Computed values

ordered Ge0.5Si2.5N4 [No. 166], at 12 gigapascals; PET-OMAD-S (machine-learned potential); volume per atom: 8.3 A^3/atom
bismuth-IV, +0.8% (001) biaxial strain; DFT (PBEsol); volume per atom: 31.2 A^3/atom; vs expt.: unstrained Bi (R-3m): volume = 35.07 Å³/atom (78 K, diffraction)